{"compound": "Ag2Zn3Ga3", "space_group": "R32, no. 155", "method": "LDA", "V/N [Å3/atom]": 15.2}
{"compound": "double perovskite calcium magnesium tungstate", "method": "r2SCAN", "V/N [Å3/atom]": 11.6, "expt.": "volume 11.60 Å³/atom (293 K, diffraction)"}
{"compound": "SnMnS3", "space_group": "P21/m, no. 11", "method": "PET-OMat-S (machine-learned potential)", "V/N [Å3/atom]": 23.3}
{"compound": "Ga4AlP5", "space_group": "I-4m2, no. 119", "system": "at a pressure of 1.5 GPa", "method": "r2SCAN", "V/N [Å3/atom]": 20.0}